nickel oxide (NiO) (space group P42/mmc); PBE; mass density: 6.18 g/cc; E_hull (compound itself excluded from the hull): -130 meV atom⁻¹; cohesive energy per atom: 4.78 eV/atom; total density of states (TDOS) at EF: 0.45 per eV per atom [lab value: NiO (Fm-3m): density 6.72 g/cm³ (298 K), cohesive energy 915 kJ/mol (heats of formation)]
YMn7O12 (space group Im-3); r2SCAN; maximum local magnetic moment: 3.43 Bohr magnetons; magnetization: 1.61 T; Fermi-level spin polarization magnitude: 100 %
ReC4N3 (space group R-3c); r2SCAN; net spin moment: 0.00 Bohr magnetons per atom
BrI4KSr2 (space group I4/mcm), gap: HSE06; the Bethe-Salpeter equation (on r2SCAN's bands, from HSE06's gap); optical gap (first bright exciton, based on the HSE06 fundamental gap): 3.95 eV
CaCu2O4Sr (space group I-42m); PBE; volume per atom: 13.0 Å³/atom
potassium hypophosphite (KH2PO2) (space group C2/c); r2SCAN; mass density: 2.05 g/cc; cohesive energy per atom: 3.88 eV/atom
Br3CsSc (space group P63/mmc); r2SCAN+rVV10; E_f: -1.95 eV/atom
CoLi2NiO4 (space group P2/m); r2SCAN (remark: the magnetic order is undecided); maximum local magnetic moment: 0.93 Bohr magnetons; magnetization: 0.18 T; Fermi-level spin polarization magnitude: 100 %; energy of the lowest non-ferromagnetic order relative to the ferromagnetic state: 2 meV per magnetic atom
CoO2Rb (space group I-42d), transition: Néel; r2SCAN+U linear response, Monte Carlo; AFM transition temperature T_N from linear-response Jij: 716 K
F6GaY (space group P-31c); PBE; volume per atom: 14.6 Å³/atom
B4FeMnW4 (space group P4/mbm); r2SCAN; volume per atom: 10.6 Å³/atom
AsBrHg3Se4 (space group P63mc); r2SCAN+rVV10; E_f: -0.30 eV/atom
CsZn4TlSb4 (space group I4); r2SCAN; mass density: 6.57 g/cc; E_hull (compound itself excluded from the hull): 55 meV atom⁻¹; cohesive energy per atom: 2.04 eV/atom; total density of states (TDOS) at EF: 0.51 per eV per atom
CFe4VZn3 (space group P4/mmm); PBE; E_f: 0.00 eV/atom
H3N7O2Si7 (space group P1); r2SCAN; r2SCAN-calculated ε_inf: 2.97
γ-GeSe4Sr2; r2SCAN+rVV10; E_f: -1.51 eV/atom
VWO4 (space group Cmmm); r2SCAN+U; E_f: -2.33 eV/atom
Cs2YAlF6 (space group Fm-3m); r2SCAN; net spin moment: 0.00 Bohr magnetons per atom
BrF3Pb2 (space group P-3m1); HSE06; theoretical smallest direct gap: 5.02 eV
Br4HgMg (space group R-3m); HSE06+D3; E_f: -1.08 eV/atom
CaS4Ta2 (space group Pnnm); r2SCAN; elastic shear modulus: 58 GPa; Young's modulus: 144 GPa
Rb3Mn5O12 (space group P-1); r2SCAN; theoretical VBM–CBM gap: 0.00 eV
BaPb3Pt5 (space group Cmcm); r2SCAN; mass density: 13.74 g/cc; E_hull (compound itself excluded from the hull): 136 meV atom⁻¹; cohesive energy per atom: 4.68 eV/atom; total density of states (TDOS) at EF: 0.44 per eV per atom
dicalcium ferrite (Ca2Fe2O5) (space group C2); r2SCAN+U; maximum local magnetic moment: 3.64 Bohr magnetons; magnetization: 0.00 T; energy of the lowest non-ferromagnetic order relative to the ferromagnetic state: -206 meV per magnetic atom [lab value: Ca2Fe2O5 (Pnma): ordered moment 4.5 μB (for Fe, 4.2 K)]
CdHgO2 (space group C2/m); r2SCAN+rVV10; volume per atom: 15.0 Å³/atom [lab value: volume 15.04 Å³/atom (diffraction)]
O6Sr2TeZn (space group Fm-3m); r2SCAN; volume per atom: 12.6 Å³/atom
half-Heusler InLiSn; r2SCAN; mass density: 5.26 g/cc; E_hull (compound itself excluded from the hull): -43 meV atom⁻¹; cohesive energy per atom: 2.71 eV/atom; total density of states (TDOS) at EF: 0.02 per eV per atom
samarium oxybromide (SmOBr) (space group P4/nmm); rev-vdW-DF2 (remark: 4f moments left out); net spin moment: 0.00 Bohr magnetons per atom
TaMnB (space group P-62m); r2SCAN; elastic bulk modulus: 306 GPa; elastic shear modulus: 216 GPa; Young's modulus: 524 GPa
KCuTe (space group Cmcm); PBE; volume per atom: 34.8 Å³/atom [lab value: KCuTe (P63/mmc): volume 28.57 Å³/atom (diffraction)]
LiYW2O8 (space group P2/c); r2SCAN; volume per atom: 12.2 Å³/atom
Al2LiSc2Si2 (space group C2/m); PBE; mass density: 2.83 g/cc; E_hull (compound itself excluded from the hull): 72 meV atom⁻¹; cohesive energy per atom: 4.18 eV/atom; total density of states (TDOS) at EF: 0.45 per eV per atom